| formula | space group | theory | V/N [Å3/atom] | observed |
|---|---|---|---|---|
| Y2S3 | P-3m1 | DFT (LDA) | 23.3 | Y2S3 (P21/m): volume 23.57 Å³/atom (293 K, diffraction) |
| CsRb$_2$As | Fm$\bar{3}$m | PBEsol+D3(BJ) | 34.8 | - |